We ran rVV10 on W3S4Te2 in Cm, no. 8 and found that its volume is 21 Å³/atom. When Cd3SnAt8 in Pm is calculated with r2SCAN+rVV10, the volume is 40 Å³/atom. When vanadium aluminium carbide in R3m, no. 160 is calculated with r2SCAN+D3(BJ)-ATM, the volume is 12 Å³/atom. We ran MS-PBEl on HfMgAs in Fmmm, no. 69 and found that its volume is 20 Å³/atom. Experimentally, Cs2SnCl6 (Fm-3m) has a volume of 30.77 Å³/atom (diffraction). We ran PET-MAD-S 1.6+D3(BJ) (machine-learned potential) on cesium chlorostannate in P-3m1, no. 164 and found that its volume is 30 Å³/atom. When W3UN8 in Pm-3m, no. 221 is calculated with TM, the volume is 10 Å³/atom. When Cd2RaSb2 in P-3m1, no. 164 is calculated with r2SCAN meta-GGA, the volume is 34 Å³/atom. We ran r2SCAN meta-GGA on Fe6Al2B in P-62m and found that its volume is 11 Å³/atom. We ran DFT (PBEsol) on Bi2InSe4 in Pbam, no. 55 and found that its volume is 27 Å³/atom. Experiment gives Fe2P2O7 (P21/c) a volume of 10.37 Å³/atom (296 K, diffraction). We ran r2SCAN meta-GGA on iron(II) diphosphate in C2/m, no. 12 and found that its volume is 11 Å³/atom. When Sc5As4Se in I4/m, no. 87 is calculated with r2SCAN+D3(BJ)-ATM, the volume is 20 Å³/atom. When Rh4Cr3Mo in I4/mmm, no. 139 is calculated with DFT (PBEsol) (remark: not the ground state), the volume is 13 Å³/atom.